First-principles data

Crystal, Symmetry, Case, measured, Functional, Remark, Result
Al5In, "P2/m, #10", +2.4% uniaxial strain parallel to [001], -, PBE, -, lattice constant a 5.091 Å; lattice constant b 2.980 Å; lattice constant c 7.376 Å; density 3.706 g/cm³; mean distance to the nearest neighbour 2.875 Å; shortest distance from In to its first shell of neighbours 2.950 Å
CdMgO6Sn2, "R3, #146", -, -, r2SCAN, doubtful: it includes the strain energy of another functional's geometry, formation energy -2.03 eV/atom
rock-salt OSr, "Fm-3m, #225", -, volume = 17.01 Å³/atom (diffraction), LDA, -, volume 16.4 Å³/atom
C2CdMgSc6, "Fm-3m, #225", -1.5% biaxial strain parallel to (001), -, r2SCAN, -, calculated band gap 0.00 eV
Nb4S6SeTe, "P3m1, #156", with the lattice vectors of Mo4S6SeTe, -, rev-vdW-DF2, doubtful, density of states within about 0.4 eV of the Fermi level 0.729 states/eV per atom
CuMn3O9P2, "P-1, #2", -, -, PBE+U, -, volume 12.2 Å³/atom
Bi2S3, -, "freestanding sheet, ε_biax = +1% in plane", -, LDA, -, ionization potential 6.54 eV
Ge2TaZr, "Pmmm, #47", -, -, PBEsol, -, density of states within about 0.2 eV of the Fermi level 0.506 states/eV per atom
zinc-blende AlP, "F-43m, #216", with the lattice vectors of GaP, -, PBEsol, -, shear modulus (Hill average) 45.62 GPa; Young's modulus (Hill average) 117.8 GPa; elastic constant C11 134.2 GPa; elastic constant C12 73.61 GPa; elastic constant C44 60.06 GPa
WMo3N4, Fdd2, -, -, MACE-MPA-0 (machine-learned potential), -, bulk modulus 421 GPa
GeMoS8Y2, "I-4m2, #119", -2% biaxial strain parallel to (001), -, GLLB-SC, -, calculated band gap 1.56 eV
NbMoN2, P-6m2, -, -, PET-OMat-S (machine-learned potential), -, lowest optical phonon at the zone centre (negative if imaginary) 104.1 cm⁻¹
HfN3Ti2, "Immm, #71", -1.2% uniaxial strain parallel to [100], -, PBE, -, "density of states within about 0.2 eV of the Fermi level 0.415 states/eV per atom; energy relative to the unstrained cell 2.002 meV/atom; uniaxial stress, positive in tension -4.966 GPa"
BiSBr, Pnma, on the lattice of BiSCl, unstrained BiSBr (Pnma): optical gap = 1.96 eV (optical absorption), PBE0@PBE, -, calculated band gap 3.18 eV
GaPSe3, "R-3, #148", -, -, HSE06, -, calculated band gap 0.00 eV
CNbW, "P3m1, #156", -0.5% uniaxial strain parallel to [11-20], -, PBEsol, -, lattice constant a 3.077 Å; lattice constant c 4.762 Å; density 12.32 g/cm³; mean distance to the nearest neighbour 2.130 Å; shortest distance from Nb to its first shell of neighbours 2.164 Å; longest distance from Nb to its first shell of neighbours 2.169 Å